Task: estimate the HSE result for Cu3Au2 (space group No. 139) (at 6 GPa).
Answer: volume per atom 13.7 Å3/atom

Experiment gives Be4TeO7 (F-43m) a volume of 9.06 Å³/atom (diffraction).
Task: estimate the r²SCAN result for Be4TeO7 (space group No. 216).
Answer: volume per atom 9.1 Å3/atom

Task: estimate the r²SCAN result for ordered CuIn0.5Ga0.5SeS (space group No. 42).
Answer: volume per atom 21.4 Å3/atom

Q: What does DFT-LDA give for IrC2 (space group No. 71)?
A: The volume per atom is 9.5 Å3/atom.

Task: estimate the r²SCAN result for Ti5Au (space group Cmmm).
Answer: volume per atom 17.0 Å3/atom

Q: What does MS2 give for HgAgCuGeS4 (space group No. 82)?
A: The volume per atom is 21.4 Å3/atom.

Experimentally, Ga2NiY (Cmcm) has a volume of 17.18 Å³/atom (diffraction).
Q: What does GGA-PBEsol give for Ga2NiY (space group No. 166)?
A: The volume per atom is 17.5 Å3/atom.

Task: estimate the GFN1-xTB (tight binding) result for ordered InAs0.25P0.75 (space group No. 221) (+1% uniaxial strain along [110]).
Answer: volume per atom 19.9 Å3/atom

Task: estimate the SevenNet-l3i5 (machine-learned potential) result for ordered Ta0.25Nb0.75N (space group No. 35).
Answer: volume per atom 11.1 Å3/atom

Q: What does GGA-PBEsol give for Ge3Si (space group Pmma) (+3% biaxial strain in the (010) plane)?
A: The volume per atom is 23.0 Å3/atom.

Q: What does r²SCAN+rVV10 give for Ru2YMg2 (space group No. 139)?
A: The volume per atom is 19.9 Å3/atom.

Q: What does SevenNet-l3i5 (machine-learned potential) give for Al3ZnRu2 (space group No. 65)?
A: The volume per atom is 13.9 Å3/atom.

Q: What does r²SCAN give for AgMgCa2 (space group No. 65)?
A: The volume per atom is 28.0 Å3/atom.

When unstrained Co2C (Pnnm) is measured, the volume is 9.38 Å³/atom (diffraction).
Q: What does OFR2 give for Co2C (space group Pnnm) (-1.2% uniaxial strain along [100])?
A: The volume per atom is 8.8 Å3/atom.

Task: estimate the PET-OMat-S (machine-learned potential) result for ordered HgSe0.8Te0.2 (space group No. 160).
Answer: volume per atom 32.0 Å3/atom

Task: estimate the TM result for La2OSe2 (space group No. 72).
Answer: volume per atom 24.0 Å3/atom